First-principles data

compound & space group & system & theory & remark & result & expt. \\
\hline
SbB3N4 & P-43m & - & HSE06 & - & calculated bandgap energy 0.0 eV & - \\
NbHfC2 & P4/mmm & - & PBEsol & - & electron-phonon resistivity at 300 K 19 μΩ-cm & - \\
α-germanium telluride & - & +1.2% (0001) biaxial strain & PBEsol & - & Voigt–Reuss–Hill shear modulus 28.85 GPa; modulus of elasticity (Hill average) 70.37 GPa; C11 100.6 GPa; C12 16.08 GPa; C13 24.49 GPa & unstrained GeTe (R3m): shear modulus 20 GPa (resonant ultrasound spectroscopy at room temperature); unstrained GeTe (rhombohedral, R3m): Young's modulus 58.5 GPa (ceramic, 300 K, derived from ultrasonic sound velocities) \\
Al2Mo & P6/mmm & - & PET-OMat-S (machine-learned potential) & - & Voigt–Reuss–Hill shear modulus 71.56 GPa; modulus of elasticity (Hill average) 184.9 GPa; C11 255.9 GPa; C12 134.4 GPa; C13 43.65 GPa; C33 380.4 GPa & - \\
rutile germanium dioxide & P42/mnm & under biaxial strain of +1.5% in the (001) plane, other dimensions fixed & PET-OMat-S+D3(BJ) (machine-learned potential) & - & ΔE vs. the undeformed cell 5.471 meV atom⁻¹; average in-plane normal stress (+ tensile, − compressive) 5.746 GPa & - \\
BaAu2 & P6/mmm & -1% biaxial strain in the (10-10) plane & PBEsol & - & near-Fermi-level density of states (DOS, window half-width ≈ 0.2 eV) 0.337 states/eV per atom; average electron speed at the Fermi level 6.113 10⁵ m/s; ħω_p (directional average) 4.255 eV; ρ × λ (directional average) 22.15 10⁻¹⁶ Ω m²; ΔE vs. the undeformed cell 0.842 meV atom⁻¹; average in-plane normal stress (+ tensile, − compressive) -0.541 GPa & - \\
AlRu2Nb3 & P4/mmm & - & PET-OMat-S (machine-learned potential) & without LO-TO splitting & highest Γ-point phonon frequency 289 cm-1 & - \\
cesium hexafluorogermanate & Fm-3m & - & r²SCAN & - & calculated bandgap energy 7.3 eV & - \\
rock-salt HfN & Fm-3m & at 5 GPa & LDA & - & calculated bandgap energy 0.0 eV & HfN (Fm-3m) at ambient pressure: band gap 0 eV (a metal, no gap) \\
B2AsBi & P-4m2 & at the lattice parameters of B2AsSb & r²SCAN & doubtful & calculated bandgap energy 0.5 eV & - \\
Zn3CdSe4 & P-43m & - & LDA & - & volume per atom 23 A^3/atom & - \\
LiNa3Cl4 & Pm-3m & - & optB88-vdW & - & volume per atom 21 A^3/atom & - \\
zinc-blende CdSe & F-43m & +2.4% biaxial strain in the (001) plane, other dimensions held & PBE+D3(BJ) & - & ΔE vs. the undeformed cell 10.13 meV atom⁻¹; average in-plane normal stress (+ tensile, − compressive) 2.308 GPa & - \\
beta-CuPd & - & -2% uniaxial strain parallel to [110] & r²SCAN & - & average electron speed at the Fermi level 4.180 10⁵ m/s; ħω_p (directional average) 5.953 eV; ρ × λ (directional average) 9.981 10⁻¹⁶ Ω m²; ΔE vs. the undeformed cell 2.048 meV atom⁻¹; stress along the uniaxial loading direction (positive for tension) -2.283 GPa & - \\
gold & - & +2% (001) biaxial strain & PET-OMat-S (machine-learned potential) & - & ΔE vs. the undeformed cell -0.330 meV atom⁻¹; average in-plane normal stress (+ tensile, − compressive) -0.272 GPa & - \\
W2Ti & I4/mmm & - & PBEsol & - & ρ_calc 14.74 g/cm³; mean distance to the closest neighbouring atom 2.698 Å; cell parameter a 3.140 Å; unit-cell edge length c 9.497 Å; mean Ti-site bond distance (CN = 8) 2.756 Å & - \\
AlInSb2 & R3m & - & PET-OMAD-S (machine-learned potential) & without LO-TO splitting & highest Γ-point phonon frequency 305 cm-1 & - \\
SbAlN2 & R-3m & - & PET-OMAD-S (machine-learned potential) & - & volume per atom 11 A^3/atom & - \\
Ca4Se3S & Pm-3m & - & PET-OMAD-S (machine-learned potential) & - & volume per atom 25 A^3/atom & - \\
graphite (carbon) & P63/mmc & - & rev-vdW-DF2 & - & Voigt–Reuss–Hill shear modulus 114.3 GPa; modulus of elasticity (Hill average) 277.1 GPa; C11 1059 GPa; C12 192.4 GPa; C13 -5.03 GPa; C33 43.31 GPa & shear modulus 9.7 GPa (graphite, polycrystal, 298 K, isotropic graphite, extrapolated to zero porosity), Young's modulus 1000 GPa (graphite, single crystal, whisker, tensile modulus along whisker axis), C11 1109 GPa (single crystal, 300 K), C12 180 GPa (graphite (hexagonal), single crystal), C13 15 GPa (graphite, single crystal, 293 K), C33 36.5 GPa \\
aluminum sulfide & Cc & - & HSE06@PBE & - & calculated lowest direct bandgap 4.051 eV & Al2S3 (α, P61): band gap 4.1 eV (300 K) \\
IrPt3 & Pm-3m & - & PBEsol & - & B0 315 GPa & - \\
RhAl3 & Pm-3m & - & r²SCAN & - & near-Fermi-level density of states (DOS, window half-width ≈ 0.2 eV) 0.280 states/eV per atom; Voigt–Reuss–Hill shear modulus 61.10 GPa; modulus of elasticity (Hill average) 161.8 GPa; C11 225.7 GPa; C12 116.3 GPa; C44 65.77 GPa & - \\
LiPt5 & P6/mmm & - & PBEsol & - & near-Fermi-level density of states (DOS, window half-width ≈ 0.2 eV) 0.674 states/eV per atom; Voigt–Reuss–Hill shear modulus 77.81 GPa; modulus of elasticity (Hill average) 204.9 GPa; C11 260.1 GPa; C12 121.2 GPa; C13 133.8 GPa & - \\